* Mo2Sn3Pb in Fmm2: DFT-LDA near-Fermi-level density of states (DOS, window half-width ≈ 0.2 eV) 0.525 states/eV per atom
* tetragonal Ta₃W₅ intermetallic in I4̄m2: HSE06 hybrid DFT near-Fermi-level density of states (DOS, window half-width ≈ 0.2 eV) 0.440 states/eV per atom
* tetragonal TiRh₂Al intermetallic in P4/mmm: HSEsol near-Fermi-level density of states (DOS, window half-width ≈ 0.2 eV) 0.375 states/eV per atom, ⟨v_F⟩ 5.303 10⁵ m/s
* Pt2S3Te in P3m1, +3% biaxial strain in the (0001) plane: BEEF-vdW (remark: doubtful: it relaxed to a cell whose proportions differ from the given one's by over 8%) near-Fermi-level density of states (DOS, window half-width ≈ 0.2 eV) 0.155 states/eV per atom, ΔE vs. the undeformed cell 16.19 meV per atom, average in-plane stress (tensile positive) 3.827 GPa
* 1T-TaSe₂, +2% axial strain in the [11̄00] direction: rVV10 near-Fermi-level density of states (DOS, window half-width ≈ 0.2 eV) 0.586 states/eV per atom, ⟨v_F⟩ 4.715 10⁵ m/s, ΔE vs. the undeformed cell 3.293 meV per atom, uniaxial stress σ (positive in tension) 2.170 GPa
* Lu2N in R-3m: MVS near-Fermi-level density of states (DOS, window half-width ≈ 0.2 eV) 0.678 states/eV per atom
* tetragonal lead niobium oxide Pb₂NbO₄ in I4/mmm: optB86b-vdW near-Fermi-level density of states (DOS, window half-width ≈ 0.2 eV) 0.467 states/eV per atom
* cubic CaCu₄Cd intermetallic in F4̄3m: r2SCAN meta-GGA near-Fermi-level density of states (DOS, window half-width ≈ 0.2 eV) 0.555 states/eV per atom
* rock-salt CdO, (001)-plane biaxial strain: +1.2%: SCAN near-Fermi-level density of states (DOS, window half-width ≈ 0.2 eV) 0.066 states/eV per atom, ΔE vs. the undeformed cell 2.338 meV per atom, average in-plane stress (tensile positive) 2.350 GPa
* rhombohedral Zr₂Ir₃Cd₂ intermetallic in R3̄m: HSEsol near-Fermi-level density of states (DOS, window half-width ≈ 0.2 eV) 0.391 states/eV per atom
* Heusler FeCo₂Si, (001)-plane biaxial strain: +2.25%: rSCAN near-Fermi-level density of states (DOS, window half-width ≈ 0.2 eV) 0.192 states/eV per atom, ⟨v_F⟩ 8.288 10⁵ m/s, degree of spin polarisation around E_F 50.93 %, maximum site-projected spin moment 3.107 μ_B [experiment: unstrained FeCo2Si (L2_1 full Heusler, Fm-3m): ordered moment 2.6 μB (for Fe, 300 K, XMCD at L2)]
* cubic barium niobium tin oxide Ba₂NbSnO₆ in Fm3̄m: DFT (PBEsol) near-Fermi-level density of states (DOS, window half-width ≈ 0.2 eV) 0.184 states/eV per atom, shear modulus (VRH average) 63.99 GPa, modulus of elasticity (Hill average) 166.2 GPa, elastic tensor component C11 250.3 GPa, elastic tensor component C12 80.96 GPa, elastic tensor component C44 53.00 GPa
* IrCd2 in Fm-3m: AM05+SOC near-Fermi-level density of states (DOS, window half-width ≈ 0.2 eV) 0.597 states/eV per atom, ⟨v_F⟩ 4.006 10⁵ m/s
* A15 Cr₃Si, (110)-plane biaxial strain: -1.2%: DFT-LDA near-Fermi-level density of states (DOS, window half-width ≈ 0.2 eV) 0.632 states/eV per atom, ΔE vs. the undeformed cell 5.766 meV per atom, average in-plane stress (tensile positive) -7.044 GPa
* CuPt3 in Pmmm: r2SCAN-L near-Fermi-level density of states (DOS, window half-width ≈ 0.2 eV) 1.364 states/eV per atom, ⟨v_F⟩ 2.658 10⁵ m/s
* SrLaAg2Ge2 in P-3m1: vdW-DF-cx (remark: doubtful: it relaxed to a cell whose proportions differ from the given one's by over 8%) near-Fermi-level density of states (DOS, window half-width ≈ 0.2 eV) 0.567 states/eV per atom